Calculated properties

Mo₂Ti₂C₃Si (P6₃/mmc, hexagonal) (biaxial ε_∥ = -1.6%, (0001) plane) was studied in SevenNet-0 (machine-learned potential), where its volume equals 11.6 Å³/atom.

When BN (hexagonal (layered), P63/mmc) is measured, the smallest direct gap is 6.42 eV (film, 300 K, photocurrent excitation spectroscopy). BN (P-6m2, hexagonal) (biaxial ε_∥ = +2%, (0001) plane) was studied in HSE06@PBE, where its theoretical smallest direct gap equals 5.665 eV.